When CsCl (Pm-3m) is measured, the highest zone-centre phonon is 101 cm⁻¹ (film, far-infrared transmission). rock-salt CsCl [Fm-3m] was studied in DFT (PBEsol) (remark: without LO-TO splitting), where its top optical phonon equals 99 cm-1.